DFT results

We ran RPBE on a 2D form of HfSnSe2Te2 (both in-plane lattice constants changed by -1.5%) and found that its electronic density of states near the Fermi level (within about 0.2 eV) is 0.255 states/eV per atom.
We ran SCAN on ZrCd2 (space group I4/mmm) and found that its electronic density of states near the Fermi level (within about 0.2 eV) is 0.536 states/eV per atom and its average vF is 6.295 10⁵ m/s.
When HfTi2VO8 (space group P-4m2) (+2.4% biaxial strain in the (001) plane) is calculated with PET-OMat-S (machine-learned potential), the E_strained − E_unstrained is 10.44 meV/atom and the average in-plane stress (σxx + σyy)/2 (tensile > 0) is 5.307 GPa.
We ran GGA-PBE on Zn4GeSi3N8 (space group P-4) and found that its mean atomic volume is 10.9 A^3/atom.
When Ru5Pt3 (space group Pmm2) is calculated with PET-OMAD-S (machine-learned potential), the lowest optical-branch frequency at the BZ center (negative for an imaginary mode) is 78.58 1/cm.
When W4NbC5 (space group I4/mmm) is calculated with PET-OMat-S (machine-learned potential), the lowest optical-branch frequency at the BZ center (negative for an imaginary mode) is 38.91 1/cm.
When C15 ZrZn2 (under an applied pressure of 2 GPa) is calculated with DFT-LDA, the electronic density of states near the Fermi level (within about 0.2 eV) is 1.218 states/eV per atom.
When MgZnO2 (space group P3m1) is calculated with GGA-PBEsol, the mean atomic volume is 11.8 A^3/atom.
We ran PET-OMAD-S+D3(BJ) (machine-learned potential) on WMoS2Se2 (space group Pm) (biaxially strained by -1% in the (001) plane) and found that its E_strained − E_unstrained is 3.097 meV/atom and its average in-plane stress (σxx + σyy)/2 (tensile > 0) is -2.865 GPa.
We ran GGA-PBEsol on TaVO5 (space group Pm) and found that its mean atomic volume is 12.3 A^3/atom. When TaVO5 (Pnma) is measured, the volume is 16.19 Å³/atom (diffraction).
We ran GGA-PBE on NaGaSe2 (space group I4/mcm) and found that its mean atomic volume is 23.8 A^3/atom.
When AlB2-type YB2 (uniaxially strained by +0.75% along [1-100]) is calculated with rSCAN, the mean atomic volume is 12.1 A^3/atom. In the lab, unstrained YB2 (P6/mmm) shows a volume of 11.98 Å³/atom (diffraction).
We ran PET-OMat-S+D3(BJ) (machine-learned potential) on Na2S (space group P4_2/mnm) and found that its mean atomic volume is 26.6 A^3/atom. In experiments on Na2S (Fm-3m), the volume is 23.39 Å³/atom (diffraction).
When monoclinic HfO2 is calculated with GLLB-SC, the effective mass of electrons is 1.42 m₀.
We ran r²SCAN on Pd3P (space group Pnma) (uniaxially strained by +1.6% along [010]) and found that its d_max from Pd to its first coordination shell is 2.651 angstrom and its average lateral strain is -0.540 %.
When Mg4SSe2Te (space group Cm) is calculated with DFT-LDA (remark: doubtful), the reciprocal of the direction-averaged inverse hole effective mass is 0.665 m₀.